Simulation summary

[GGA-PBEsol] InAlP2 (P-4m2): CBM effective mass = 0.33 m_e
[GGA-PBEsol] rock-salt titanium nitride (Fm3̄m), +2.4% uniaxial strain along [111], other dimensions held: mean distance to the closest neighbouring atom = 2.119 angstrom, d_min(N–first shell) = 2.119 angstrom, largest N–ligand distance in the first coordination shell = 2.119 angstrom
[GGA-PBEsol] Sr2ZnN2 (I4/mmm), at 5 GPa: lowest ω_opt(Γ) (< 0 if imaginary) = 107.6 1/cm, lattice thermal conductivity (κxx + κyy + κzz)/3 at 300 K = 10.29 W/(m K), phonon thermal conductivity perpendicular to the c-axis at 300 K = 9.183 W/(m K), lattice contribution to the c-axis thermal conductivity at 300 K = 12.50 W/(m K), directionally averaged lattice thermal conductivity at 300 K without isotope scattering = 10.70 W/(m K)
[GGA-PBEsol] AlB2-type molybdenum diboride, at 10 GPa: volume per atom = 8.4 Å^3/atom [experimental value: MoB2 (P6/mmm) at ambient pressure: volume 8.27 Å³/atom (diffraction)]
[PET-OMAD-S (machine-learned potential)] TiTaMoAl₅ (P4/mmm): volume per atom = 15.6 Å^3/atom
[GGA-PBEsol] rock-salt lead telluride, +1% biaxial strain in the (001) plane: strain energy per atom = 2.575 meV per atom, average of the two in-plane principal stresses (tension taken as positive) = 1.214 GPa
[LDA] K₂CuBr₄ (P4/mmm), on the lattice of K2PdBr4 (remark: doubtful): D(E) averaged from about 0.2 eV below to about 0.2 eV above EF = 0.394 states/eV per atom
[r²SCAN] α-CsCl (Pm-3m): Poisson's ratio (Hill) = 0.251, vL (polycrystal) = 2.921 km s⁻¹, speed of sound (shear waves, polycrystal) = 1.684 km s⁻¹, Debye temperature (elastic) = 169.4 K [experimental value: Poisson's ratio 0.266 (CsCl type, 298 K, Hill average from single-crystal constants, ultrasonic pulse), longitudinal speed of sound 2.839 km/s (CsCl structure, polycrystal, derived from elastic constants and density, VRH average), transverse speed of sound 1.594 km/s (CsCl type, 286 K, Hill average from single-crystal constants, ultrasonic pulse), Debye temperature 175 K (from measurements near half the Debye temperature)]
[GGA-PBEsol] defect chalcopyrite zinc thiogallate (I4̄): CBM effective mass = 0.22 m_e
[PET-OMAD-S (machine-learned potential)] CsCl-type rhodium aluminide, at 6 GPa: Hill-averaged shear modulus GH = 110.4 GPa, polycrystalline Young's modulus (Hill) = 283.3 GPa, elastic modulus C11 = 338.6 GPa, elastic modulus C12 = 157.7 GPa, elastic modulus C44 = 126.1 GPa, Poisson's ratio (Hill) = 0.283
[GGA-PBEsol] HfSiC2 (P-4m2), -2% biaxial strain in the (001) plane: elastic modulus C11 = 360.4 GPa, elastic modulus C12 = 60.38 GPa, elastic modulus C13 = 139.1 GPa, elastic modulus C33 = 326.1 GPa, elastic modulus C44 = -4.40 GPa, strain energy per atom = 9.506 meV per atom
[HSE] wurtzite ZnTe (P63mc): calculated E_gap = 2.29 eV [experimental value: ZnTe (P63mc): band gap 2.3 eV (nanostructure, micro-photoluminescence of single nanowires at room temperature)]